According to PBEsol, cubic NiSnP (space group F-43m, No. 216) (remark: doubtful: the cell is unstable against strain in DFT) has a stiffness matrix element C11 of 161.1 GPa, a stiffness matrix element C12 of 93.60 GPa and a stiffness matrix element C44 of -18.88 GPa.
According to PET-OMat-S (machine-learned potential), In2Ga2SbAs3 (space group R3m) (remark: without LO-TO splitting) has a highest-frequency Γ mode without LO–TO splitting of 240 cm⁻¹.
According to r2SCAN, Y2SnS4 (space group C2/m) has a V/N of 26.6 Å³ per atom.
At the PBEsol level, tetragonal TiRhAl<sub>6</sub> (space group P4/mmm, No. 123) shows a lowest Γ-point phonon frequency excluding acoustic modes (imaginary reported as negative) of 74.40 cm⁻¹.
According to PET-OMat-S (machine-learned potential), rhombohedral NaLuTe<sub>2</sub> (space group R-3m, No. 166) has an E<sub>f</sub> of -1.28 eV per atom.
At the PBEsol level, rhombohedral InGaZnO<sub>4</sub> (space group R3m, No. 160) (-4.5% uniaxial deformation along [11-20]) shows a lowest Γ-point phonon frequency excluding acoustic modes (imaginary reported as negative) of 81.90 cm⁻¹.
According to PBEsol, hexagonal Ta<sub>3</sub>C<sub>2</sub>P (space group P6<sub>3</sub>/mmc, No. 194) has a bulk resistivity at room temperature of 45.9 μΩ·cm.
At the HSE06 level, hexagonal CuAl<sub>6</sub>Ge<sub>2</sub> (space group P-62m, No. 189) shows an electronic density of states near the Fermi level (within about 0.2 eV) of 0.334 states/eV per atom.
At the HSE06 level, hexagonal YScCTe (space group P6<sub>3</sub>mc, No. 186) shows a V/N of 20.2 Å³ per atom.
At the r²SCAN+SOC level, rhombohedral Ba<sub>4</sub>N<sub>2</sub>FBr (space group R-3m, No. 166) shows a V/N of 26.0 Å³ per atom.
At the PBEsol level, trigonal CaScNi<sub>2</sub>As<sub>2</sub> (space group P-3m1, No. 164) (cell parameters taken from CaYNi<sub>2</sub>As<sub>2</sub>) shows a computed bandgap energy of 0.00 eV.
According to HSEsol, HfRuCoGa (space group F-43m) has a longitudinal wave velocity of the polycrystalline aggregate of 5.660 km/s, a polycrystalline shear wave velocity of 3.216 km/s and a θ<sub>D</sub>^el of 442.9 K.
At the LAK level, orthorhombic Cu<sub>2</sub>SnTe<sub>3</sub> (space group Imm2, No. 44) shows an electronic density of states near the Fermi level (within about 0.2 eV) of 0.069 states/eV per atom.
According to HSE06, rhombohedral GaAl<sub>3</sub>SbAs<sub>3</sub> (space group R3m, No. 160) has a computed bandgap energy of 1.13 eV.
At the HISS level, cubic IrCo<sub>7</sub> (space group Fm-3m, No. 225) (cell parameters taken from IrRh<sub>7</sub>) (remark: doubtful: the run may have ended in a false, metastable or unconverged electronic or spin state) shows a lowest Γ-point phonon frequency excluding acoustic modes (imaginary reported as negative) of 117.0 cm⁻¹.
According to rVV10, h-BN (space group P63/mmc) (+4.5% shear strain between [0001] and [1-100]) (remark: doubtful: the differences between the cells may be largely numerical noise or rounding; without LO-TO splitting) has a highest-frequency Γ mode without LO–TO splitting of 1324 cm⁻¹. When unstrained BN (hexagonal, AA' stacking, P63/mmc) is measured, the highest zone-centre phonon is 1367 cm⁻¹ (infrared spectroscopy).
According to PBEsol, In3Al2P4N (space group Imm2) has a computed bandgap energy of 0.68 eV.
According to HSE06, α-GeTe has a computed bandgap energy of 0.75 eV. In the lab, it shows an optical gap of 0.5 eV.
At the r2SCAN level, tetragonal HfTiMnAu (space group P4mm, No. 99) (cell parameters taken from HfTiMnNi) shows an electronic density of states near the Fermi level (within about 0.2 eV) of 0.704 states/eV per atom and a Fermi velocity averaged over the Fermi surface of 3.727 10⁵ m/s.
According to PBEsol, rhombohedral NaScPb<sub>2</sub>O<sub>6</sub> (space group R3, No. 146) (biaxial ε<sub>∥</sub> = +1%, (10-10) plane) (remark: without LO-TO splitting) has a highest-frequency Γ mode without LO–TO splitting of 557 cm⁻¹.
According to PET-OMat-S (machine-learned potential), trigonal Cd<sub>3</sub>Hg<sub>3</sub>Se<sub>5</sub>Te (space group P3m1, No. 156) (biaxial ε<sub>∥</sub> = -1.5%, (10-10) plane) has an E<sub>strain</sub> of 2.676 meV/atom and an average in-plane stress (tensile positive) of -0.935 GPa.
At the PET-OMAD-S (machine-learned potential) level, InGa2Al3P6 (space group P-4m2) (at 1.5 GPa) shows a V/N of 20.7 Å³ per atom.
According to r2SCAN, InAl4Sb5 (space group Cm) (on the lattice of GaAl4Sb5) has a computed bandgap energy of 1.36 eV.
According to HSE06, ZrVMo (space group P3m1) has a computed bandgap energy of 0.00 eV.